When orthorhombic Sn₂LaKO₆ [Imm2, orthorhombic] is calculated with BEEF-vdW (remark: without LO-TO splitting), the highest zone-center phonon is 682 cm-1.
When tetragonal PtLa₂CaO [P4/mmm, tetragonal] is calculated with r²SCAN+rVV10, the volume is 23 Å³/atom.
When ScBiSbInO6 [R3] (at 6 GPa) is calculated with DD-PBE0, the computed band gap is 4.0 eV.
When cubic CaMg₃ [Fm-3m, cubic] is calculated with PBEsol, the volume is 25 Å³/atom.
When half-Heusler HfPdSn [F-43m] (-2.4% biaxial strain in the (111) plane) is calculated with PET-OMat-S (machine-learned potential), the volume is 21 Å³/atom. When unstrained HfPdSn (F-43m) is measured, the volume is 20.83 Å³/atom (diffraction).
We ran AK13 on orthorhombic Sc₂Se₂Te [Immm, orthorhombic] and found that its hole mass (harmonic mean over directions) is 0.325 m_e.
We ran PET-MAD-S 1.6 (machine-learned potential) on tetragonal PdSr₂H₄ [I4/mmm, tetragonal] (in the unit cell of Ca₂PdH₄) (remark: without LO-TO splitting) and found that its highest zone-center phonon is 1817 cm-1.
We ran PBEsol on HSE06 bands with spin–orbit coupling on zinc-blende CdSe [F-43m] (+1.5% biaxial strain in the (111) plane) and found that its electron mobility at 300 K (mean over directions) is 733.4 cm²/(V s), its electron mobility at 300 K (in the strained plane, on average) is 734.3 cm²/(V s), its electron mobility at 300 K (normal to the strained plane) is 731.5 cm²/(V s), its hole mobility at 300 K (mean over directions) is 54.72 cm²/(V s), its hole mobility at 300 K (in the strained plane, on average) is 34.65 cm²/(V s) and its hole mobility at 300 K (normal to the strained plane) is 94.88 cm²/(V s). In experiments on unstrained CdSe (zincblende, F-43m), the hole mobility is 10 cm²/(V s) (intrinsic). In experiments on unstrained CdSe (β, F-43m), the electron mobility is 500 cm²/(V s) (single crystal, 300 K, largest measured, nearly pure).